Calculated properties

Q: What does SevenNet-l3i5 (machine-learned potential) give for LiSbO3 in R-3?
A: The volume is 11.8 Å³ per atom.
When LiSbO3 (Pnna) is measured, the volume is 10.78 Å³/atom (diffraction).

Q: What does DFT-PBEsol give for A15 Ta?
A: The volume is 18.1 Å³ per atom.
Experiment gives Ta (P-421m) a volume of 18.44 Å³/atom (295 K, diffraction).

Q: What does DFT-PBEsol give for FeNi in P-6m2?
A: The volume is 10.7 Å³ per atom.
In experiments on FeNi (P4/mmm), the volume is 11.49 Å³/atom (diffraction).

Task: estimate the DFT-PBEsol result for Fe3NiB2 in Fmm2.
Answer: volume 8.7 Å³ per atom

Q: What does DFT-PBEsol give for TiWTaC3 in P3m1?
A: The volume is 10.3 Å³ per atom.

Task: estimate the DFT-PBE result for diamond cubic Sn.
Answer: volume 36.8 Å³ per atom
Experiment gives it a volume of 34.19 Å³/atom (diffraction).

Q: What does PET-OMat-S (machine-learned potential) give for Nb2WTa5C6 in Pm?
A: The volume is 12.4 Å³ per atom.

Task: estimate the SevenNet-l3i5 (machine-learned potential) result for TiZrSi2O8 in P-4m2.
Answer: volume 22.5 Å³ per atom